DFT results

compound, symmetry, system, measured, method, result
Sb2S2Se, R-3m, at 4.5 GPa, "Sb2S2Se (alloy, Pnma): band gap = 1.42 eV (film, optical transmission)", HSE12, calculated E_gap 0.58 eV
KCuO, I4/mmm, +3% biaxial strain in the (001) plane, -, DFT (r2SCAN), lowest optical phonon frequency at Γ (imaginary shown as negative) 65.15 1/cm
LuSc3In2N6, P3m1, -, -, PET-OMat-S (machine-learned potential), C44 103.0 GPa; Poisson's ratio (Voigt–Reuss–Hill average) 0.234; longitudinal acoustic velocity (polycrystalline average) 6.939 km/s; transverse sound velocity v_t of the polycrystalline aggregate 4.089 km/s; Debye characteristic temperature from elastic data 583.8 K
ordered Rb0.8K0.2H, R-3m, -, -, optB88-vdW, calculated E_gap 2.74 eV